We ran r²SCAN on a neutral H interstitial in SrHfO3 [Pnma] (40-atom cell) and found that its calculated largest gap near E$_F$ is 4.865 eV and its calculated gap between the highest occupied and lowest unoccupied levels is 0.000 eV. Measurements on SrHfO3 (Pnma) find a band gap of 6.1 eV (film, spectroscopic ellipsometry). When wurtzite CdSe [P63mc] is calculated with LDA, the calculated electronic band gap is 0.3 eV. Experiment gives it a band gap of 1.7 eV (hexagonal). When Ta at the W position (site 2 of 4) in ordered WSe$_{1.25}$Te$_{0.75}$ [Pm, monoclinic] (1 in 8) is calculated with rVV10, the energy of substitution is -0.8 eV. We ran rVV10 on a sheet of AuHO2 [Pmn21] (2 layers) and found that its CBM depth below vacuum is 5.3 eV.